Computed values

revTPSS run on tetragonal ordered LiMg0.5Cd0.5P (P-4m2) finished: calculated Eg^dir = 1.541 eV
SOGGA run on MoSi2-type AlAu2, -0.5% biaxial strain in the (001) plane finished: mean atomic volume = 16 A^3/atom
EAM (force field) run on orthorhombic NiCuAg8 (Cmmm), +3% biaxial strain in the (001) plane finished: mean atomic volume = 16 A^3/atom
SCAN+rVV10 run on Cr3Si-type PtTi3 finished: DOS within ~0.2 eV of EF = 1.151 states/eV per atom
GLLB-SC run on orthorhombic PbSi5C6 (Pmm2) (remark: doubtful) finished: effective mass of electrons = 0.40 m0
LDA (VWN) run on tetragonal Al4Ti2Y (I4/mmm) finished: DOS within ~0.2 eV of EF = 1.054 states/eV per atom
r2SCAN run on tetragonal Pb3SnLa4O4 (I4mm) finished: calculated bandgap energy = 0.0 eV
r2SCAN run on rhombohedral AgCs2Cl (R3m) finished: effective mass of electrons = 0.43 m0
SevenNet-0 (machine-learned potential) run on In3Ga2As2P3 (R3m) finished: arithmetic mean of the Voigt and Reuss shear moduli = 21.90 GPa, Young's modulus E in the Hill approximation = 57.66 GPa, elastic tensor component C11 = 84.65 GPa, elastic tensor component C12 = 38.83 GPa, elastic tensor component C13 = 34.83 GPa, elastic tensor component C33 = 85.73 GPa
r2SCAN run on TaTiSi2 (Pmn21), on the lattice of ZrTiSi2 finished: DOS within ~0.2 eV of EF = 0.535 states/eV per atom
EAM (force field) run on orthorhombic Al3Ag4 (Immm), +2% biaxial strain in the (001) plane, other dimensions held (remark: doubtful: it relaxed to a cell whose proportions differ from the given one's by over 8%) finished: softest optical mode frequency at q = 0 (negative if unstable) = 21.92 cm⁻¹
r2SCAN run on tetragonal InKH2F4 (I422) finished: heat of formation = -2.1 eV atom⁻¹
HSE06 run on TlScCdF6 (P312) (remark: without LO-TO splitting) finished: highest phonon wavenumber at q = 0 (without LO–TO splitting) = 479 cm⁻¹
HSE06 run on tetragonal In4K (I4/mmm) finished: DOS within ~0.2 eV of EF = 0.275 states/eV per atom
HSE06 run on monoclinic barium calcium tungstate (Ba2CaWO6) (C2/m) finished: calculated bandgap energy = 4.4 eV [expt.: Ba2CaWO6 (I4/m): band gap 3.6 eV (powder, diffuse reflectance)]
PBEsol run on Ba3Ti2O7 (Fmm2) finished: lattice parameter a = 5.643 Å, unit-cell parameter b = 21.10 Å, c = 5.651 Å, density = 6.118 g cm⁻³, average distance from each atom to its closest neighbor = 2.126 Å, shortest Ba–neighbor distance in the first coordination shell = 2.716 Å
PBEsol run on monoclinic WO3 (P21/c), +3% uniaxial strain along [010] finished: mean atomic volume = 14 A^3/atom [expt.: unstrained WO3 (P21/c): volume 13.24 Å³/atom (diffraction)]
PBEsol+U run on trigonal NiSrTeO6 (P312), +3.6% biaxial strain in the (0001) plane, other dimensions held finished: average high-frequency dielectric constant = 5.605, long-wavelength index of refraction (isotropic average) = 2.368
AK13 run on tetragonal ZnBa2Te2F2 (P-4m2) finished: average high-frequency dielectric constant = 4.787, long-wavelength index of refraction (isotropic average) = 2.188
r2SCAN run on hexagonal CuScGe (P-62m) (remark: doubtful) finished: phonon contribution to the basal-plane electrical resistivity at 300 K = 62.09 micro-ohm cm, phonon-limited electrical resistivity ρc at 300 K = 22.47 micro-ohm cm, total EPC strength λ = 0.109, electron MFP at 300 K = 14.72 nm
PBEsol run on Ta2Si (I4/mcm) finished: heat of formation = -0.6 eV atom⁻¹ [expt.: formation enthalpy -29.3 kcal/mol (298 K)]
r2SCAN run on zircon dysprosium vanadate finished: max. atomic spin moment ms = 4.919 Bohr magnetons [expt.: ordered moment 9 μB (for Dy, 1.85 K)]
vdW-DF2 run on Li2TaNbO6 (Amm2), +1% biaxial strain in the (001) plane, other dimensions held finished: calculated bandgap energy = 3.0 eV
LDA run on white tin (tin), +1% uniaxial strain along [001] finished: DOS within ~0.2 eV of EF = 0.490 states/eV per atom, average Fermi velocity = 12.24 10⁵ m/s, energy difference ΔE with respect to the unstrained lattice = 0.556 meV per atom, uniaxial stress (tension positive) = 0.857 GPa
HSE06+D3(BJ) run on tetradymite-type Bi2Se2Te, -0.75% biaxial strain in the (0001) plane finished: calculated Eg^dir = 1.061 eV, energy difference ΔE with respect to the unstrained lattice = 0.879 meV per atom, mean biaxial stress (tension positive) = -0.657 GPa [expt.: unstrained Bi2Se2Te (alloy, R-3m): band gap 0.25 eV (ARPES at 10-80 K)]
LDA run on triclinic H2InI5 (P1) finished: hole effective mass (harmonic mean over directions) = 0.884 m0
HSE06 run on Li5Cl4F (R-3m) finished: softest optical mode frequency at q = 0 (negative if unstable) = -148.2 cm⁻¹
r2SCAN+SOC run on Au3Zn (P4/mmm) finished: DOS within ~0.2 eV of EF = 0.273 states/eV per atom, average Fermi velocity = 11.18 10⁵ m/s
HLE16 run on tetragonal AlRb2H5 (P4/mmm), on the lattice of Cs2AlH5 finished: average high-frequency dielectric constant = 2.387, long-wavelength index of refraction (isotropic average) = 1.545, birefringence (ne − no) = 0.128
PET-OMat-S (machine-learned potential) run on Sc2AgGa3 (P3m1) finished: softest optical mode frequency at q = 0 (negative if unstable) = 99.47 cm⁻¹
HSE06 run on tetragonal SnAu2MgCa (I-4m2) finished: softest optical mode frequency at q = 0 (negative if unstable) = 50.16 cm⁻¹
r2SCAN run on Si2CN4 (Aea2), +1% biaxial strain in the (001) plane finished: lattice parameter a = 5.523 Å, unit-cell parameter b = 14.06 Å, c = 4.828 Å, density = 2.200 g cm⁻³, average distance from each atom to its closest neighbor = 1.496 Å, shortest Si–neighbor distance in the first coordination shell = 1.702 Å [expt.: Si2CN4 (Aea2): a = 5.44, b = 13.58, c = 4.81 Å (powder, diffraction, on the paper's own axes)]